First-principles data

TM run on hexagonal calcium zinc oxysulfide [P6_3mc] finished: theoretical E_g^dir = 2.877 eV [expt.: band gap 3.7 eV (experimental value quoted from Sambrook et al. 2007)]
PBEsol run on orthorhombic vanadium monotelluride [Cmcm], -2% biaxial strain in the (001) plane finished: a = 4.107 Å, b-axis length = 7.044 Å, unit-cell parameter c = 5.693 Å, volumetric mass density = 7.202 g cm⁻³, average distance from each atom to its closest neighbor = 2.754 Å, out-of-plane strain ε_⊥ for the (001) orientation = 3.805 %
MACE-MPA-0 (machine-learned potential) run on rhombohedral Pt5Cu2Ni [R-3m] finished: lowest zone-center optical phonon frequency (negative if imaginary) = 46.13 cm^-1
HSE06 run on cubic TiTa2Mo [Fm-3m] finished: theoretical energy gap = 0.00 eV
BEEF-vdW run on monoclinic RuAlO4 [P2_1/c] finished: electronic DOS in a window of about ±0.4 eV centered on the Fermi energy = 0.567 states/eV per atom, electron spin polarization in an energy window around E_F = -21.28 %, largest local spin magnetic moment μ_spin = 0.590 μB
HSE06 run on trigonal BaZn2As2 [P-3m1] finished: theoretical E_g^dir = 0.814 eV, median ħω of optical transitions = 3.824 eV
PBEsol run on tetragonal Ni7SiAs2 [I4/mmm] finished: electronic DOS in a window of about ±0.2 eV centered on the Fermi energy = 0.410 states/eV per atom
rMS-RPBEl run on monoclinic MnCo2Pt8 [C2/m] finished: electronic DOS in a window of about ±0.4 eV centered on the Fermi energy = 0.869 states/eV per atom, electron spin polarization in an energy window around E_F = -5.60 %, largest local spin magnetic moment μ_spin = 3.875 μB
PBEsol run on Sc3BiS2 [Immm] finished: electronic DOS in a window of about ±0.2 eV centered on the Fermi energy = 0.494 states/eV per atom
SOGGA run on FeSeO [P21/c], at 20 GPa finished: theoretical energy gap = 0.47 eV
PBEsol run on tetragonal ordered Sn0.5Ge0.0625Si0.4375 [P-4] finished: V/N = 26.8 Å3/atom
PET-OMAD-S (machine-learned potential) run on orthorhombic Sc3BiSe2 [Immm] finished: lowest zone-center optical phonon frequency (negative if imaginary) = 49.26 cm^-1
r2SCAN run on MgZn5S4Se2 [P3m1], at 2 GPa finished: electron band mass = 0.19 mₑ
rev-vdW-DF2 run on monoclinic ordered Al0.25In0.75Se [Cm], P1 order with 0% unlike pairs finished: V/N = 28.7 Å3/atom
BEEF-vdW run on trigonal Ga6NP4As [P3m1] (remark: without LO-TO splitting) finished: ω_max(Γ) = 540 cm^-1
r2SCAN run on monoclinic Ag2Sb2SeS5 [Cm] finished: a = 14.55 Å, b-axis length = 3.805 Å, unit-cell parameter c = 9.562 Å, volumetric mass density = 4.647 g cm⁻³, average distance from each atom to its closest neighbor = 2.485 Å, interaxial angle β in the conventional cell = 109.4 deg
PBEsol run on rhombohedral PuO [R-3m] finished: a = 3.376 Å, unit-cell parameter c = 8.558 Å, volumetric mass density = 15.34 g cm⁻³, average distance from each atom to its closest neighbor = 2.415 Å, shortest bond length from O to its first coordination sphere = 2.415 Å, maximum distance from O to its first-shell neighbors = 2.415 Å [expt.: PuO (Fm-3m): density 13.89 g/cm³]
PBEsol run on InAlS2 [Cm] (remark: doubtful) finished: static relative permittivity = 26.8
r2SCAN run on tetragonal Sc2MnNi [P4/mmm] finished: V/N = 17.3 Å3/atom
PBEsol run on monoclinic Cs2CdSbH [P2_1/m] finished: median ħω of optical transitions = 3.141 eV
EAM (force field) run on orthorhombic TaTiCo6 [Pmm2], +1% biaxial strain in the (001) plane finished: energy difference ΔE with respect to the unstrained lattice = 1.938 meV/atom, mean biaxial stress (tension positive) = 2.471 GPa
r2SCAN+rVV10 run on monoclinic GaIn3P2Sb2 [Pm] finished: formation energy = -0.20 eV/atom
r2SCAN run on tetragonal SrCuO2, +0.75% uniaxial strain along [001] finished: theoretical energy gap = 0.00 eV [expt.: SrCuO2 (Cmcm): optical gap 1.42 eV (roughly, for light polarised along the Cu–O chains, at 300 K, by optical absorption and photoreflectance, on a single crystal)]
r2SCAN run on rhombohedral InSbTe2 [R-3m] finished: V/N = 32.1 Å3/atom
RS-DDH run on tetragonal ordered Cd0.4Zn0.6Se [I-4m2], +2.4% biaxial strain in the (001) plane finished: theoretical E_g^dir = 1.800 eV
r2SCAN+rVV10 run on cubic Fe7Co [Fm-3m] finished: net magnetization = 2.67 μ_B/atom
SevenNet-l3i5 (machine-learned potential) run on rhombohedral PbHfS3 [R-3], +2.25% shear strain between [11-20] and [0001] finished: energy difference ΔE with respect to the unstrained lattice = 0.551 meV/atom, shear stress τ = 0.309 GPa
r2SCAN run on HfZrMo4O16 [C2] (remark: doubtful: two programs disagree under PBEsol) finished: optical reflectivity at a wavelength of 589 nm = 17.22 %, imaginary part of the refractive index at 193 nm = 1.182
MS-B86bl run on In4MnPd5 [P4/mmm], on the lattice of Mg4MnPd5 finished: electron spin polarization in an energy window around E_F = -11.11 %, largest local spin magnetic moment μ_spin = 3.969 μB
CAM-B3LYP run on tetragonal MgNa2SiSe4 [I-42m] finished: theoretical energy gap = 5.18 eV
CHGNet 0.3.0 (machine-learned potential) run on monoclinic K4InBrCl4 [Cm], -1.2% biaxial strain in the (001) plane finished: V/N = 33.3 Å3/atom
r2SCAN run on NbCu2CoAl2 [Pmma], +1% uniaxial strain along [010] finished: electronic DOS in a window of about ±0.4 eV centered on the Fermi energy = 0.543 states/eV per atom, energy difference ΔE with respect to the unstrained lattice = 0.499 meV/atom, uniaxial normal stress (compression negative) = 0.791 GPa